Calculated properties

monoclinic Cd4SiS6 (Cc, monoclinic), +1.8% [010]/[100] shear strain
functional: PBE
CBM effective mass: 0.19 mₑ

tetragonal LaNbO4 (P-4m2, tetragonal), at the lattice parameters of LuNbO4
functional: PBEsol
CBM effective mass: 0.74 mₑ

wurtzite ZnS (P63mc), -3% uniaxial strain along [1-100]
functional: LDA
CBM effective mass: 0.18 mₑ
experiment: unstrained ZnS (P63mc): electron mass = 0.28 m_e (experimental value quoted from Madelung's 1992 compilation)

YAlO3 (R32)
functional: LDA
CBM effective mass: 0.51 mₑ